* Sn7C in P-43m, cubic: DFT (PBEsol) density ρ 5.978 g/cm^3, average nearest-neighbor distance 2.488 angstrom, unit-cell edge length a 6.164 angstrom, d_avg (Sn site to first-shell neighbours) 2.686 angstrom
* antimony selenobromide in Pnma, orthorhombic: PBE+D3(BJ) density ρ 5.519 g/cm^3, average nearest-neighbor distance 2.763 angstrom, unit-cell edge length a 8.260 angstrom, lattice parameter b 3.997 angstrom, cell length c 10.23 angstrom, mean Sb-site bond distance (CN = 5) 2.834 angstrom [experimental value: density 5.57 g/cm³ (298 K, X-ray); SbSeBr (Pnma): a = 8.321, b = 4.017, c = 10.23 Å (film, X-ray diffraction, on the paper's own axes)]
* Y2CdSe4 in Fd-3m, at 1.5 GPa: DFT (PBEsol) density ρ 5.258 g/cm^3, average nearest-neighbor distance 2.673 angstrom, min. NN distance for Cd 2.617 angstrom
* zinc-blende indium bismuthide, +1% isotropic strain within the (110) plane: DFT (PBEsol) density ρ 7.074 g/cm^3, average nearest-neighbor distance 2.909 angstrom, min. Bi–1NN distance 2.909 angstrom, d_max from Bi to its first coordination shell 2.915 angstrom, strain along the (110) plane normal -0.991 %